Simulation summary

Calculations on CdZn3S2Se2 (Pm) with hybrid DFT (HSE06) yield an a-axis lattice constant of 6.556 Å, a cell length b of 4.000 Å and a length of lattice vector c of 6.979 Å.
Calculations on ordered CdS0.25Se0.75 (C2/m) with DFT (r2SCAN) yield an a-axis lattice constant of 13.20 Å, a cell length b of 3.980 Å, a length of lattice vector c of 6.898 Å, a calculated density of 6.689 g cm⁻³, an average distance from each atom to its closest neighbor of 2.777 Å and an angle β between the conventional lattice vectors a and c of 100.1 deg.
With DFT (PBEsol), we obtain for MnRu2Sb (Fm-3m) an a-axis lattice constant of 6.161 Å. In experiments on it, a = 6.201 Å (L21, 298 K).
With DFT (r2SCAN), we obtain for an atomically thin sheet of PdSeO3 an a-axis lattice constant of 6.581 Å, a cell length b of 7.147 Å and a thickness d from the bottommost to the topmost atom of 4.380 Å.
With DFT (r2SCAN), we obtain for a nitrogen-on-oxygen substitution (N_O) (site 1 of 4) in CuZnP2O7 (C2) (1 in 28) an a-axis lattice constant of 6.743 Å, a cell length b of 8.197 Å, a length of lattice vector c of 4.556 Å, a doped-site bond distance d_avg, averaged over the 2 nearest neighbours of 1.608 Å and a relative variation of the volume per atom of 0.424 %.
With hybrid DFT (HSE06), we obtain for SrTi2O5 (C2) an a-axis lattice constant of 16.67 Å, a cell length b of 3.852 Å and a length of lattice vector c of 9.307 Å.
With r2SCAN+D3(BJ), we obtain for SnPt4Se10 (P-3m1) an a-axis lattice constant of 3.746 Å and a length of lattice vector c of 27.19 Å.
With DFT (r2SCAN), we obtain for ordered GaP0.375As0.25Sb0.375 (P3m1) an a-axis lattice constant of 4.063 Å and a length of lattice vector c of 26.85 Å.
Calculations on a bromine-on-fluorine substitution (Br_F) in KAgZrF6 (P312) (5.56% Br) with DFT (PBEsol) yield an a-axis lattice constant of 5.985 Å, a length of lattice vector c of 5.527 Å, an average distance from the dopant site to its nearest neighbor of 2.506 Å and a relative variation of the volume per atom of 3.885 %.
Calculations on a chlorine-on-boron substitution (Cl_B) in TaAlB (C2/c) (1 in 10) with DFT (r2SCAN) yield an a-axis lattice constant of 3.265 Å, a cell length b of 14.53 Å, a length of lattice vector c of 3.223 Å, a doped-site bond distance d_avg, averaged over the 2 nearest neighbours of 2.308 Å and a relative variation of the volume per atom of 2.408 %.
Calculations on a phosphorus-on-oxygen substitution (P_O) in NaPt3O4 (Pm-3n) (1 in 16) with DFT (r2SCAN) yield an a-axis lattice constant of 5.769 Å, a doped-site bond distance d_avg, averaged over the 3 nearest neighbours of 2.112 Å and a relative variation of the volume per atom of 3.702 %.
Calculations on ordered Sr2InAu3Sn0.5Ge3.5 (I-42m) with DFT (r2SCAN) (remark: doubtful: the k-mesh, or the interpolation on it, may be too coarse) yield an a-axis lattice constant of 6.285 Å and a length of lattice vector c of 22.81 Å.
With DFT (r2SCAN), we obtain for Ti2ZnSn (P4/mmm) an a-axis lattice constant of 4.053 Å and a length of lattice vector c of 4.151 Å.
Calculations on a lead-on-yttrium substitution (Pb_Y) in M'-YTaO4 (1 in 4) with DFT (r2SCAN) yield an a-axis lattice constant of 5.136 Å, a cell length b of 5.565 Å, a length of lattice vector c of 5.304 Å, a doped-site bond distance d_avg, averaged over the 8 nearest neighbours of 2.456 Å and a relative variation of the volume per atom of 2.390 %.
With DFT (r2SCAN), we obtain for a gallium-on-tin substitution (Ga_Sn) in HfSn2PtS8 (C2/m) (1 in 4) an a-axis lattice constant of 12.38 Å, a cell length b of 7.355 Å, a length of lattice vector c of 7.012 Å, a doped-site bond distance d_avg, averaged over the 6 nearest neighbours of 2.479 Å and a relative variation of the volume per atom of -2.082 %.
With DFT (PBEsol), we obtain for ScNi2Sb (Fm-3m) an a-axis lattice constant of 6.171 Å.
Calculations on Br substituting for S (site 4 of 4) in ZrSn3S8 (P-3m1) (1 in 24) with r2SCAN+D3(BJ) yield an a-axis lattice constant of 3.676 Å, a length of lattice vector c of 23.81 Å, a doped-site bond distance d_avg, averaged over the 3 nearest neighbours of 2.864 Å and a relative variation of the volume per atom of 1.557 %.
Calculations on CdZn2S3 (Imm2) with hybrid DFT (HSE06) yield an a-axis lattice constant of 3.925 Å, a cell length b of 11.82 Å, a length of lattice vector c of 5.597 Å, a calculated density of 4.339 g cm⁻³, an average distance from each atom to its closest neighbor of 2.379 Å and a shortest interatomic contact of 2.348 Å.
Calculations on a manganese-on-titanium substitution (Mn_Ti) (site 3 of 3) in Ti4VO8 (C2/m) (1 in 8) with DFT (r2SCAN) (remark: doubtful: the run may have ended in a false, metastable or unconverged electronic or spin state) yield an a-axis lattice constant of 9.936 Å, a cell length b of 5.847 Å, a length of lattice vector c of 5.744 Å, a doped-site bond distance d_avg, averaged over the 6 nearest neighbours of 1.944 Å and a relative variation of the volume per atom of -1.216 %.
Calculations on a sulfur-on-oxygen substitution (S_O) (4-fold site) in Ba2CaMoO6 (C2/m) (1 in 18) with DFT (r2SCAN) yield an a-axis lattice constant of 10.37 Å, a cell length b of 6.056 Å, a length of lattice vector c of 6.071 Å, an average distance from the dopant site to its nearest neighbor of 2.475 Å and a relative variation of the volume per atom of 4.412 %.
With DFT (r2SCAN), we obtain for AuAg2In4 (P-1) an a-axis lattice constant of 4.423 Å, a cell length b of 5.762 Å, a length of lattice vector c of 6.846 Å, a calculated density of 9.202 g cm⁻³, an average distance from each atom to its closest neighbor of 2.810 Å and an average distance from Ag to its 10 nearest neighbors of 2.927 Å.
Calculations on a zinc-on-indium substitution (Zn_In) in InCuHfSe3 (Cmcm) (1 in 6) with DFT (r2SCAN) yield an a-axis lattice constant of 3.818 Å, a cell length b of 14.37 Å, a length of lattice vector c of 10.11 Å, a doped-site bond distance d_avg, averaged over the 12 nearest neighbours of 3.489 Å and a relative variation of the volume per atom of -0.858 %.
Calculations on a silicon-on-germanium substitution (Si_Ge) in Bi2Ge3O9 (P6_3/m) (1 in 6) with DFT (r2SCAN) yield an a-axis lattice constant of 6.973 Å, a length of lattice vector c of 9.836 Å, a doped-site bond distance d_avg, averaged over the 4 nearest neighbours of 1.630 Å and a relative variation of the volume per atom of -1.393 %.
With DFT (r2SCAN), we obtain for Ir5RhAl6 (Cmmm) an a-axis lattice constant of 4.232 Å, a cell length b of 12.70 Å and a length of lattice vector c of 5.972 Å.
Calculations on In substituting for Si (next to 4 C) in Sn2Si3C2Ge3 (I-4m2) (1 in 15) with DFT (r2SCAN) yield an a-axis lattice constant of 3.764 Å, a length of lattice vector c of 26.81 Å, a doped-site bond distance d_avg, averaged over the 4 nearest neighbours of 2.387 Å and a relative variation of the volume per atom of 1.632 %.
With r2SCAN+D3(BJ), we obtain for β-BiI (C2/m) an a-axis lattice constant of 14.82 Å, a cell length b of 4.378 Å and a length of lattice vector c of 10.60 Å. In experiments on it, a = 14.353, b = 4.423, c = 10.476 Å (beta, monoclinic base-centred, single crystal, 296 K, single-crystal X-ray diffraction, on the paper's own axes).
Calculations on CrIr2Rh (I-4m2) with DFT (r2SCAN) yield an a-axis lattice constant of 3.794 Å, a length of lattice vector c of 7.597 Å, a calculated density of 16.38 g cm⁻³, an average distance from each atom to its closest neighbor of 2.683 Å and a shortest interatomic contact of 2.683 Å.
With DFT (r2SCAN), we obtain for a germanium-on-vanadium substitution (Ge_V) in B2 VRu (6.25% Ge) (remark: doubtful: the cells may be in different spin or electronic states, so their differences needn't come from the stated change) an a-axis lattice constant of 2.995 Å, a doped-site bond distance d_avg, averaged over the 8 nearest neighbours of 2.564 Å and a relative variation of the volume per atom of 0.859 %.
With DFT (r2SCAN), we obtain for Bi substituting for Te (site 1 of 5) in MgCd2ZnTe4 (C2) (1 in 16) an a-axis lattice constant of 14.27 Å, a cell length b of 6.451 Å, a length of lattice vector c of 12.90 Å, a doped-site bond distance d_avg, averaged over the 4 nearest neighbours of 2.811 Å and a relative variation of the volume per atom of 0.438 %.
Calculations on ScIn4AlN6 (C2) with hybrid DFT (HSE06) yield an a-axis lattice constant of 4.841 Å, a cell length b of 14.56 Å and a length of lattice vector c of 4.871 Å.
With DFT (r2SCAN), we obtain for a thallium-on-rubidium substitution (Tl_Rb) in Rb2LiInF6 (Fm-3m) (1 in 8) an a-axis lattice constant of 8.382 Å, a doped-site bond distance d_avg, averaged over the 12 nearest neighbours of 2.972 Å and a relative variation of the volume per atom of 0.034 %.
Calculations on a tungsten-on-scandium substitution (W_Sc) in SrMgSc2Au4 (R-3m) (1 in 8) with DFT (r2SCAN) yield an a-axis lattice constant of 4.675 Å, a length of lattice vector c of 27.59 Å, a doped-site bond distance d_avg, averaged over the 7 nearest neighbours of 2.734 Å and a relative variation of the volume per atom of -0.626 %.